Simulation summary

| Crystal | Space group | Method | Result | expt. |
|---|---|---|---|---|
| BiCdO2Cl | P2_1/m, #11 | hybrid DFT (HSE06) | calculated Eg (direct) 4.29 eV | - |
| lautite (CuAsS) | - | hybrid DFT (HSE06) | calculated electronic band gap 0.58 eV | - |
| AcSb | Fm-3m, #225 | r2SCAN+rVV10 | net magnetic moment μ 0.00 Bohr magnetons per atom | - |
| Sr2Pd2In | C2/c, #15 | r2SCAN+rVV10 | volume per atom 25.2 Å³/atom | volume 25.54 Å³/atom (diffraction) |